r²SCAN+SOC predicts that GaAl2Zn6V3 (C2/m) (under biaxial strain of -2.25% in the (001) plane) has a computed VBM–CBM gap of 0.0 eV.

optB88-vdW predicts that Rh2FeNb3 (P4/mmm) has a computed VBM–CBM gap of 0.0 eV.

DFT (PBEsol) gives NaInSe2 (I-42d) (on the lattice of NaGaSe2) a computed VBM–CBM gap of 1.5 eV.

HISS gives Sn2Au (R-3m) (remark: doubtful) a computed VBM–CBM gap of 0.0 eV. Experimentally, Sn2Au (Pbca) has a band gap of 0 eV (a metal, no gap).

EV93 gives Pt2Ti2GeSi (R3m) a computed VBM–CBM gap of 0.9 eV.

HSE03 gives ordered Sb2S2.5Te0.5 (C2/m) a computed VBM–CBM gap of 0.0 eV.

r²SCAN+D3(BJ)-ATM predicts that Ag2TeI4 (I4/m) (+1.6% (100) biaxial strain, out-of-plane dimension fixed) has a computed VBM–CBM gap of 1.7 eV.

optB88-vdW gives GaAl2Zn3Ir6 (Immm) (+3.6% shear, axes [001] and [010]) a computed VBM–CBM gap of 0.0 eV.

DFT (PBEsol) gives Ba2SrLa3Ca6 (I4mm) (+1.5% biaxial strain in the (110) plane) a computed VBM–CBM gap of 0.0 eV.

hybrid DFT (HSE06) gives InHg2AgS4 (I-42m) (uniaxially strained by +3% along [001]) a computed VBM–CBM gap of 0.9 eV.

hybrid DFT (HSE06) gives Mg2SnTl2Te4 (C2/m) a computed VBM–CBM gap of 1.1 eV.

M06 gives InHg2AgSe2S2 (Fmm2) a computed VBM–CBM gap of 1.2 eV.

hybrid DFT (HSE06) gives AlGa5As2Sb4 (P3m1) a computed VBM–CBM gap of 0.2 eV.

PBEsol+D3(BJ) predicts that Cd3Hg2S4Te (Imm2) (+3% biaxial strain in the (100) plane, other dimensions held) has a computed VBM–CBM gap of 0.0 eV.

hybrid DFT (HSE06) gives strontium lutetium oxide (Fd-3m) a computed VBM–CBM gap of 4.9 eV.

WC gives InCsBr2 (R-3m) (under biaxial strain of +2.25% in the (0001) plane) a computed VBM–CBM gap of 2.5 eV.

r²SCAN0 predicts that LuBrI2 (P21/m) (-0.75% biaxial strain in the (010) plane) has a computed VBM–CBM gap of 4.4 eV.

optB86b-vdW predicts that Mg5S2SeTe2 (R3m) has a computed VBM–CBM gap of 1.6 eV.

HISS predicts that HgTe (F-43m) has a computed VBM–CBM gap of 0.2 eV. Measurements on it find a band gap of 0 eV (a semimetal, at an unstated temperature).

DFT (r2SCAN) gives InKRb2I3Br (Pm) a computed VBM–CBM gap of 3.3 eV.

GW (G₀W₀@r²SCAN) predicts that Al2NP (Pmn21) (+3% (001) biaxial strain, out-of-plane dimension fixed) has a computed VBM–CBM gap of 1.4 eV.

DFT (r2SCAN) predicts that In2ZnLa (P4/mmm) has a computed VBM–CBM gap of 0.0 eV.

SCAN+rVV10 gives Rh5Mg (R32) (at 12 GPa) a computed VBM–CBM gap of 0.0 eV.

HISS predicts that Ni2PtCoFe2 (P4mm) (under biaxial strain of -2.4% in the (110) plane) (remark: doubtful: it relaxed to a cell whose proportions differ from the given one's by over 8%) has a computed VBM–CBM gap of 0.0 eV.